Computed values

Zn4Se3S (space group R3m) was studied in r2SCAN, where its κph,a (300 K, r2SCAN BTE) equals 15.99 W/m·K, its κ_lat,b (300 K, BTE, r2SCAN) equals 15.99 W/m·K, its c-axis lattice thermal conductivity at 300 K from the Boltzmann transport equation with r2SCAN equals 14.33 W/m·K, its phonon mean-free-path at a normalised accumulated thermal conductivity of 0.5 at 300 K (Peierls–Boltzmann equation, r²SCAN) equals 211.6 nm, its Tr(κL)/3 of the isotopically pure material at 300 K (BTE, r2SCAN functional) equals 16.11 W/m·K and its four-phonon scattering rate of heat-carrying phonons normalized to their total rate at 300 K (Boltzmann equation, r2SCAN functional) equals 14.0 %.

N2 O3 Ti3 (space group Cmcm, No. 63) was studied in r2SCAN, where its κph,a (300 K, r2SCAN BTE) equals 10.50 W/m·K, its κ_lat,b (300 K, BTE, r2SCAN) equals 8.81 W/m·K, its c-axis lattice thermal conductivity at 300 K from the Boltzmann transport equation with r2SCAN equals 10.77 W/m·K, its phonon mean-free-path at a normalised accumulated thermal conductivity of 0.5 at 300 K (Peierls–Boltzmann equation, r²SCAN) equals 56.2 nm, its Tr(κL)/3 of the isotopically pure material at 300 K (BTE, r2SCAN functional) equals 10.06 W/m·K and its four-phonon scattering rate of heat-carrying phonons normalized to their total rate at 300 K (Boltzmann equation, r2SCAN functional) equals 7.3 %.

Within r2SCAN, In2GeTe (space group I-42d) is found to have a κph,a (300 K, r2SCAN BTE) of 5.72 W/m·K, a κ_lat,b (300 K, BTE, r2SCAN) of 5.72 W/m·K, a c-axis lattice thermal conductivity at 300 K from the Boltzmann transport equation with r2SCAN of 5.18 W/m·K, a phonon mean-free-path at a normalised accumulated thermal conductivity of 0.5 at 300 K (Peierls–Boltzmann equation, r²SCAN) of 101.9 nm, a Tr(κL)/3 of the isotopically pure material at 300 K (BTE, r2SCAN functional) of 5.61 W/m·K and a four-phonon scattering rate of heat-carrying phonons normalized to their total rate at 300 K (Boltzmann equation, r2SCAN functional) of 20.0 %.

Within r2SCAN+rVV10, As4 Cd1 Sn2 Zn1 (space group I4̄, No. 82) is found to have a κph,a (300 K, r2SCAN BTE) of 10.27 W/m·K, a κ_lat,b (300 K, BTE, r2SCAN) of 10.27 W/m·K, a c-axis lattice thermal conductivity at 300 K from the Boltzmann transport equation with r2SCAN of 10.30 W/m·K, a phonon mean-free-path at a normalised accumulated thermal conductivity of 0.5 at 300 K (Peierls–Boltzmann equation, r²SCAN) of 272.2 nm, a Tr(κL)/3 of the isotopically pure material at 300 K (BTE, r2SCAN functional) of 10.44 W/m·K and a four-phonon scattering rate of heat-carrying phonons normalized to their total rate at 300 K (Boltzmann equation, r2SCAN functional) of 15.0 %.

Al1 As1 Ga2 Se3 (space group Cm, No. 8) was studied in r2SCAN, where its κph,a (300 K, r2SCAN BTE) equals 7.97 W/m·K, its κ_lat,b (300 K, BTE, r2SCAN) equals 15.04 W/m·K, its c-axis lattice thermal conductivity at 300 K from the Boltzmann transport equation with r2SCAN equals 6.87 W/m·K, its phonon mean-free-path at a normalised accumulated thermal conductivity of 0.5 at 300 K (Peierls–Boltzmann equation, r²SCAN) equals 80.8 nm, its Tr(κL)/3 of the isotopically pure material at 300 K (BTE, r2SCAN functional) equals 10.29 W/m·K and its four-phonon scattering rate of heat-carrying phonons normalized to their total rate at 300 K (Boltzmann equation, r2SCAN functional) equals 14.0 %.

O3 Sr1 Zn2 (space group Immm, No. 71) was studied in r2SCAN, where its κph,a (300 K, r2SCAN BTE) equals 4.52 W/m·K, its κ_lat,b (300 K, BTE, r2SCAN) equals 4.96 W/m·K, its c-axis lattice thermal conductivity at 300 K from the Boltzmann transport equation with r2SCAN equals 4.10 W/m·K, its phonon mean-free-path at a normalised accumulated thermal conductivity of 0.5 at 300 K (Peierls–Boltzmann equation, r²SCAN) equals 14.9 nm, its Tr(κL)/3 of the isotopically pure material at 300 K (BTE, r2SCAN functional) equals 4.56 W/m·K and its four-phonon scattering rate of heat-carrying phonons normalized to their total rate at 300 K (Boltzmann equation, r2SCAN functional) equals 10.8 %.

Within r2SCAN, chalcopyrite CuBSe₂ is found to have a κph,a (300 K, r2SCAN BTE) of 6.92 W/m·K, a κ_lat,b (300 K, BTE, r2SCAN) of 6.92 W/m·K, a c-axis lattice thermal conductivity at 300 K from the Boltzmann transport equation with r2SCAN of 7.97 W/m·K, a phonon mean-free-path at a normalised accumulated thermal conductivity of 0.5 at 300 K (Peierls–Boltzmann equation, r²SCAN) of 102.4 nm, a Tr(κL)/3 of the isotopically pure material at 300 K (BTE, r2SCAN functional) of 7.53 W/m·K and a four-phonon scattering rate of heat-carrying phonons normalized to their total rate at 300 K (Boltzmann equation, r2SCAN functional) of 6.0 %.

BaHCl (space group P4/nmm) was studied in r2SCAN, where its κph,a (300 K, r2SCAN BTE) equals 4.12 W/m·K, its κ_lat,b (300 K, BTE, r2SCAN) equals 4.12 W/m·K, its c-axis lattice thermal conductivity at 300 K from the Boltzmann transport equation with r2SCAN equals 2.52 W/m·K, its phonon mean-free-path at a normalised accumulated thermal conductivity of 0.5 at 300 K (Peierls–Boltzmann equation, r²SCAN) equals 16.3 nm, its Tr(κL)/3 of the isotopically pure material at 300 K (BTE, r2SCAN functional) equals 3.62 W/m·K and its four-phonon scattering rate of heat-carrying phonons normalized to their total rate at 300 K (Boltzmann equation, r2SCAN functional) equals 10.6 %.

CuInCr4Te8 (space group F-43m) was studied in r2SCAN (remark: without scattering by electrons or spins; metallic, and in good metals electrons carry most of the heat; the lattice part leaves out scattering by electrons, so may be too high), where its κph,a (300 K, r2SCAN BTE) equals 5.65 W/m·K, its κ_lat,b (300 K, BTE, r2SCAN) equals 5.65 W/m·K, its c-axis lattice thermal conductivity at 300 K from the Boltzmann transport equation with r2SCAN equals 5.65 W/m·K, its Tr(κL)/3 of the isotopically pure material at 300 K (BTE, r2SCAN functional) equals 5.74 W/m·K and its maximum directional lattice thermal conductivity at 300 K from the Boltzmann transport equation with r2SCAN equals 5.65 W/m·K.

CaBeO2 (space group P3121) was studied in r2SCAN, where its κph,a (300 K, r2SCAN BTE) equals 8.75 W/m·K, its κ_lat,b (300 K, BTE, r2SCAN) equals 8.75 W/m·K, its c-axis lattice thermal conductivity at 300 K from the Boltzmann transport equation with r2SCAN equals 10.59 W/m·K, its phonon mean-free-path at a normalised accumulated thermal conductivity of 0.5 at 300 K (Peierls–Boltzmann equation, r²SCAN) equals 47.3 nm, its Tr(κL)/3 of the isotopically pure material at 300 K (BTE, r2SCAN functional) equals 9.44 W/m·K and its four-phonon scattering rate of heat-carrying phonons normalized to their total rate at 300 K (Boltzmann equation, r2SCAN functional) equals 3.8 %.

Within r2SCAN, zinc-blende beryllium polonide is found to have a κph,a (300 K, r2SCAN BTE) of 48.78 W/m·K, a κ_lat,b (300 K, BTE, r2SCAN) of 48.78 W/m·K, a c-axis lattice thermal conductivity at 300 K from the Boltzmann transport equation with r2SCAN of 48.78 W/m·K, a phonon mean-free-path at a normalised accumulated thermal conductivity of 0.5 at 300 K (Peierls–Boltzmann equation, r²SCAN) of 151.6 nm, a Tr(κL)/3 of the isotopically pure material at 300 K (BTE, r2SCAN functional) of 48.78 W/m·K and a four-phonon scattering rate of heat-carrying phonons normalized to their total rate at 300 K (Boltzmann equation, r2SCAN functional) of 12.0 %.

Mg1 Se4 Zn3 (space group I4̄2m, No. 121) was studied in r2SCAN+rVV10, where its κph,a (300 K, r2SCAN BTE) equals 13.09 W/m·K, its κ_lat,b (300 K, BTE, r2SCAN) equals 13.09 W/m·K, its c-axis lattice thermal conductivity at 300 K from the Boltzmann transport equation with r2SCAN equals 13.00 W/m·K, its phonon mean-free-path at a normalised accumulated thermal conductivity of 0.5 at 300 K (Peierls–Boltzmann equation, r²SCAN) equals 178.2 nm, its Tr(κL)/3 of the isotopically pure material at 300 K (BTE, r2SCAN functional) equals 13.59 W/m·K and its four-phonon scattering rate of heat-carrying phonons normalized to their total rate at 300 K (Boltzmann equation, r2SCAN functional) equals 15.5 %.

Ca3 O4 Sr1 (space group Pm3̄m, No. 221) was studied in r2SCAN, where its κph,a (300 K, r2SCAN BTE) equals 10.97 W/m·K, its κ_lat,b (300 K, BTE, r2SCAN) equals 10.97 W/m·K, its c-axis lattice thermal conductivity at 300 K from the Boltzmann transport equation with r2SCAN equals 10.97 W/m·K, its phonon mean-free-path at a normalised accumulated thermal conductivity of 0.5 at 300 K (Peierls–Boltzmann equation, r²SCAN) equals 71.3 nm, its Tr(κL)/3 of the isotopically pure material at 300 K (BTE, r2SCAN functional) equals 11.05 W/m·K and its four-phonon scattering rate of heat-carrying phonons normalized to their total rate at 300 K (Boltzmann equation, r2SCAN functional) equals 9.0 %.

Within r2SCAN, Hf3 O8 Zr1 (space group I4̄2m, No. 121) is found to have a κph,a (300 K, r2SCAN BTE) of 3.29 W/m·K, a κ_lat,b (300 K, BTE, r2SCAN) of 3.29 W/m·K, a c-axis lattice thermal conductivity at 300 K from the Boltzmann transport equation with r2SCAN of 2.89 W/m·K, a phonon mean-free-path at a normalised accumulated thermal conductivity of 0.5 at 300 K (Peierls–Boltzmann equation, r²SCAN) of 1.3 nm, a Tr(κL)/3 of the isotopically pure material at 300 K (BTE, r2SCAN functional) of 3.16 W/m·K and a four-phonon scattering rate of heat-carrying phonons normalized to their total rate at 300 K (Boltzmann equation, r2SCAN functional) of 16.2 %.

Al2GeS (space group I-42d) was studied in r2SCAN, where its κph,a (300 K, r2SCAN BTE) equals 16.33 W/m·K, its κ_lat,b (300 K, BTE, r2SCAN) equals 16.33 W/m·K, its c-axis lattice thermal conductivity at 300 K from the Boltzmann transport equation with r2SCAN equals 17.46 W/m·K, its phonon mean-free-path at a normalised accumulated thermal conductivity of 0.5 at 300 K (Peierls–Boltzmann equation, r²SCAN) equals 146.4 nm, its Tr(κL)/3 of the isotopically pure material at 300 K (BTE, r2SCAN functional) equals 17.47 W/m·K and its four-phonon scattering rate of heat-carrying phonons normalized to their total rate at 300 K (Boltzmann equation, r2SCAN functional) equals 6.9 %.

cation-ordered wurtzite Zn₃WN₄ was studied in r2SCAN, where its κph,a (300 K, r2SCAN BTE) equals 36.89 W/m·K, its κ_lat,b (300 K, BTE, r2SCAN) equals 33.02 W/m·K, its c-axis lattice thermal conductivity at 300 K from the Boltzmann transport equation with r2SCAN equals 41.08 W/m·K, its phonon mean-free-path at a normalised accumulated thermal conductivity of 0.5 at 300 K (Peierls–Boltzmann equation, r²SCAN) equals 208.7 nm, its Tr(κL)/3 of the isotopically pure material at 300 K (BTE, r2SCAN functional) equals 41.97 W/m·K and its four-phonon scattering rate of heat-carrying phonons normalized to their total rate at 300 K (Boltzmann equation, r2SCAN functional) equals 8.5 %.

Within r2SCAN, Al2 Ca3 P4 (space group C2/c, No. 15) is found to have a κph,a (300 K, r2SCAN BTE) of 2.79 W/m·K, a κ_lat,b (300 K, BTE, r2SCAN) of 2.77 W/m·K, a c-axis lattice thermal conductivity at 300 K from the Boltzmann transport equation with r2SCAN of 2.35 W/m·K, a phonon mean-free-path at a normalised accumulated thermal conductivity of 0.5 at 300 K (Peierls–Boltzmann equation, r²SCAN) of 23.9 nm, a Tr(κL)/3 of the isotopically pure material at 300 K (BTE, r2SCAN functional) of 2.65 W/m·K and a four-phonon scattering rate of heat-carrying phonons normalized to their total rate at 300 K (Boltzmann equation, r2SCAN functional) of 15.0 %.

Within r2SCAN, K2 O4 Zn3 (space group C2/c, No. 15) is found to have a κph,a (300 K, r2SCAN BTE) of 2.14 W/m·K, a κ_lat,b (300 K, BTE, r2SCAN) of 2.30 W/m·K, a c-axis lattice thermal conductivity at 300 K from the Boltzmann transport equation with r2SCAN of 3.52 W/m·K, a phonon mean-free-path at a normalised accumulated thermal conductivity of 0.5 at 300 K (Peierls–Boltzmann equation, r²SCAN) of 14.7 nm, a Tr(κL)/3 of the isotopically pure material at 300 K (BTE, r2SCAN functional) of 2.67 W/m·K and a four-phonon scattering rate of heat-carrying phonons normalized to their total rate at 300 K (Boltzmann equation, r2SCAN functional) of 9.0 %.

Bi2 Mg2 Yb1 (space group P3̄m1, No. 164) was studied in r2SCAN+rVV10 (remark: without scattering by electrons), where its κph,a (300 K, r2SCAN BTE) equals 3.86 W/m·K, its κ_lat,b (300 K, BTE, r2SCAN) equals 3.86 W/m·K, its c-axis lattice thermal conductivity at 300 K from the Boltzmann transport equation with r2SCAN equals 5.22 W/m·K, its Tr(κL)/3 of the isotopically pure material at 300 K (BTE, r2SCAN functional) equals 4.36 W/m·K and its maximum directional lattice thermal conductivity at 300 K from the Boltzmann transport equation with r2SCAN equals 5.22 W/m·K. In the lab, Bi2 Mg2 Yb1 (P-3m1) shows a thermal conductivity of 2.8 W/(m K) (polycrystal, 95% dense, 295 K, less the electrons' part, laser flash).

GeS2 (space group Fd-3m) was studied in r2SCAN, where its κph,a (300 K, r2SCAN BTE) equals 5.08 W/m·K, its κ_lat,b (300 K, BTE, r2SCAN) equals 5.08 W/m·K, its c-axis lattice thermal conductivity at 300 K from the Boltzmann transport equation with r2SCAN equals 5.08 W/m·K, its phonon mean-free-path at a normalised accumulated thermal conductivity of 0.5 at 300 K (Peierls–Boltzmann equation, r²SCAN) equals 59.0 nm, its Tr(κL)/3 of the isotopically pure material at 300 K (BTE, r2SCAN functional) equals 5.14 W/m·K and its four-phonon scattering rate of heat-carrying phonons normalized to their total rate at 300 K (Boltzmann equation, r2SCAN functional) equals 3.2 %.

Within r2SCAN, Mg6 S5 Se1 (space group C2/m, No. 12) is found to have a κph,a (300 K, r2SCAN BTE) of 6.44 W/m·K, a κ_lat,b (300 K, BTE, r2SCAN) of 6.07 W/m·K, a c-axis lattice thermal conductivity at 300 K from the Boltzmann transport equation with r2SCAN of 6.49 W/m·K, a phonon mean-free-path at a normalised accumulated thermal conductivity of 0.5 at 300 K (Peierls–Boltzmann equation, r²SCAN) of 41.4 nm, a Tr(κL)/3 of the isotopically pure material at 300 K (BTE, r2SCAN functional) of 6.39 W/m·K and a four-phonon scattering rate of heat-carrying phonons normalized to their total rate at 300 K (Boltzmann equation, r2SCAN functional) of 10.6 %.

MgZrO3 (space group R3c) was studied in r2SCAN, where its κph,a (300 K, r2SCAN BTE) equals 10.26 W/m·K, its κ_lat,b (300 K, BTE, r2SCAN) equals 10.26 W/m·K, its c-axis lattice thermal conductivity at 300 K from the Boltzmann transport equation with r2SCAN equals 11.27 W/m·K, its phonon mean-free-path at a normalised accumulated thermal conductivity of 0.5 at 300 K (Peierls–Boltzmann equation, r²SCAN) equals 50.8 nm, its Tr(κL)/3 of the isotopically pure material at 300 K (BTE, r2SCAN functional) equals 10.74 W/m·K and its four-phonon scattering rate of heat-carrying phonons normalized to their total rate at 300 K (Boltzmann equation, r2SCAN functional) equals 3.4 %.

Ag3 Fe1 O8 V2 (space group C2/c, No. 15) was studied in r2SCAN (remark: without scattering by spins), where its κph,a (300 K, r2SCAN BTE) equals 1.06 W/m·K, its κ_lat,b (300 K, BTE, r2SCAN) equals 0.92 W/m·K, its c-axis lattice thermal conductivity at 300 K from the Boltzmann transport equation with r2SCAN equals 0.75 W/m·K, its Tr(κL)/3 of the isotopically pure material at 300 K (BTE, r2SCAN functional) equals 0.91 W/m·K and its maximum directional lattice thermal conductivity at 300 K from the Boltzmann transport equation with r2SCAN equals 1.07 W/m·K.

Ge2 O6 Zr1 (space group P4₂/mnm, No. 136) was studied in r2SCAN, where its κph,a (300 K, r2SCAN BTE) equals 9.01 W/m·K, its κ_lat,b (300 K, BTE, r2SCAN) equals 9.01 W/m·K, its c-axis lattice thermal conductivity at 300 K from the Boltzmann transport equation with r2SCAN equals 10.80 W/m·K, its phonon mean-free-path at a normalised accumulated thermal conductivity of 0.5 at 300 K (Peierls–Boltzmann equation, r²SCAN) equals 14.6 nm, its Tr(κL)/3 of the isotopically pure material at 300 K (BTE, r2SCAN functional) equals 9.81 W/m·K and its four-phonon scattering rate of heat-carrying phonons normalized to their total rate at 300 K (Boltzmann equation, r2SCAN functional) equals 4.3 %.